Calculated properties

At the LDA level, Ba1 Ir1 Rh1 Sn2 (I-4m2) shows a cell volume per atom of 22.8 Å^3/atom.

According to MACE-MPA-0 (machine-learned potential), Cu4 S4 Zr1 (I-42m) (-1.6% biaxial strain in the (110) plane) has a cell volume per atom of 18.3 Å^3/atom.

At the HSE06 level, Fe1 Ga1 Mn1 Ni1 (F-43m) (remark: doubtful) shows a cell volume per atom of 13.2 Å^3/atom.

According to PET-OMAD-S (machine-learned potential), Ag5 Ir2 (C2/m) has a cell volume per atom of 16.0 Å^3/atom.

At the PBEsol level, B1 Sc3 Sn1 (Pm-3m) shows a cell volume per atom of 19.5 Å^3/atom. In experiments on it, the volume is 19.10 Å³/atom (diffraction).

According to PBEsol, P1 Ru1 Sr1 (P4/nmm) has a cell volume per atom of 23.4 Å^3/atom.

At the r2SCAN+SOC level, Ti3N (P6322) shows a cell volume per atom of 13.8 Å^3/atom.

At the MACE-MPA-0 (machine-learned potential) level, As1 In1 Ru1 (P-62m) shows a cell volume per atom of 17.6 Å^3/atom.

At the PBEsol level, Ca1 In5 Pd1 (P4/mmm) shows a cell volume per atom of 23.1 Å^3/atom.

According to mBEEF, half-Heusler TiPtGe (F-43m) (+0.75% uniaxial strain along [110]) has a cell volume per atom of 17.3 Å^3/atom.

According to HSE06, Au1 Ga1 Hf1 (F-43m) has a cell volume per atom of 20.2 Å^3/atom.

At the r2SCAN level, H1 Ir1 S1 Se1 (R3m) shows a cell volume per atom of 18.6 Å^3/atom.